Q: What does r2SCAN give for MoMnAs (space group P-43m, No. 215) (-0.75% uniaxial strain along [110])?
A: The density of electronic states g(E) within roughly 0.4 eV on either side of the Fermi level is 0.396 states/eV per atom, the strain energy is 0.525 meV/atom and the uniaxial stress (tension positive) is -1.477 GPa.

Q: What does PBEsol give for CoPtNiGa (space group P4/nmm, No. 129)?
A: The calculated density is 12.87 g cm⁻³, the average nearest-neighbor distance is 2.505 Å, the cell parameter a is 3.817 Å, the c is 6.774 Å and the average nearest-neighbor distance at the 12-coordinate Co site is 2.542 Å.

Q: What does PBEsol give for MgCdCoAs<sub>2</sub>O<sub>8</sub> (space group P1, No. 1)?
A: The magnetization M is 0.2 Bohr magnetons per atom.

Q: What does MACE-MPA-0 (machine-learned potential) give for Fe<sub>5</sub>Pt<sub>4</sub>Ni (space group Pmmm, No. 47)?
A: The cell volume per atom is 14 A^3/atom.

Q: What does HSE06 give for cubic Na3AuTe2 (space group I4132, cubic) (+1.2% uniaxial deformation along [111])?
A: The calculated direct band gap is 2.950 eV, the strain energy is 0.298 meV/atom and the uniaxial stress (tension positive) is 0.299 GPa.

Task: estimate the PET-OMAD-S (machine-learned potential) result for Pd<sub>3</sub>Au<sub>2</sub>Ga<sub>2</sub> (space group C2/m, No. 12) (-3% uniaxial strain along [001], other dimensions held).
Answer: strain energy 8.799 meV/atom and uniaxial stress (tension positive) -6.330 GPa

Q: What does PBEsol+DMFT give for Mn<sub>3</sub>N<sub>2</sub> (trimanganese dinitride) (space group I4/mmm, No. 139) (+1% biaxial strain in the (001) plane) (remark: not the ground state)?
A: The maximum dynamically screened moment of a d shell in the paramagnetic state is 3.706 Bohr magnetons and the max. d-shell μ<sub>inst</sub> is 3.880 Bohr magnetons.

Task: estimate the WC result for Fe4PtNi3 (space group C2/m).
Answer: density of electronic states g(E) within roughly 0.2 eV on either side of the Fermi level 0.611 states/eV per atom, spin polarization near the Fermi level -44.08 % and maximum spin magnetic moment on a single atom 2.675 Bohr magnetons

When unstrained ScP (Fm-3m) is measured, the volume is 18.74 Å³/atom (diffraction).
Task: estimate the CHGNet 0.3.0 (machine-learned potential) result for ScP (scandium monophosphide) (space group P-6m2, No. 187) (-1.5% uniaxial strain along [11-20]).
Answer: cell volume per atom 20 A^3/atom

Task: estimate the TM result for Si (space group Ia-3) (-3% uniaxial strain along [110]).
Answer: strain energy 8.442 meV/atom and uniaxial stress (tension positive) -4.882 GPa

Task: estimate the PBEsol+DMFT result for Ru<sub>2</sub>Te<sub>3</sub> (space group R-3, No. 148).
Answer: maximum dynamically screened moment of a d shell in the paramagnetic state 0.113 Bohr magnetons, max. d-shell μ<sub>inst</sub> 1.422 Bohr magnetons and quasiparticle mass enhancement 1/Z 1.122

Q: What does HSE06 give for Hg<sub>3</sub>Zn<sub>3</sub>S<sub>4</sub>Se<sub>2</sub> (space group P3m1, No. 156) (-1.5% uniaxial strain along [11-20])?
A: The calculated energy gap is 0.7 eV.

Task: estimate the v2-sregTM result for D019 Ti3Sn (space group P63/mmc) (+0.75% uniaxial strain along [0001]) (remark: doubtful: the average over energy may be far from the value at the Fermi level itself, and can even change the other way).
Answer: density of electronic states g(E) within roughly 0.2 eV on either side of the Fermi level 1.092 states/eV per atom

Experiment gives Mg2C3 (C2/m) a = 4.831, b = 4.7 Å (synchrotron powder X-ray diffraction, on the paper's own axes) and a density of 2.58 g/cm³ (β, monoclinic).
Q: What does r2SCAN give for Mg<sub>2</sub>C<sub>3</sub> (dimagnesium tricarbide) (space group C2/m, No. 12)?
A: The cell parameter a is 4.774 Å, the lattice parameter b is 4.678 Å, the c is 5.011 Å, the calculated density is 2.592 g cm⁻³, the average nearest-neighbor distance is 1.687 Å and the β angle of the conventional unit cell is 104.3 deg.

Q: What does HSE06 give for LiNiC2O6 (space group R-3)?
A: The density of electronic states g(E) within roughly 0.2 eV on either side of the Fermi level is 0.104 states/eV per atom, the spin polarization near the Fermi level is 100 % and the maximum spin magnetic moment on a single atom is 1.560 Bohr magnetons.

Q: What does TASK give for CsRb<sub>3</sub>Gd<sub>4</sub>Se<sub>8</sub> (space group R-3m, No. 166)?
A: The maximum spin magnetic moment on a single atom is 6.774 Bohr magnetons.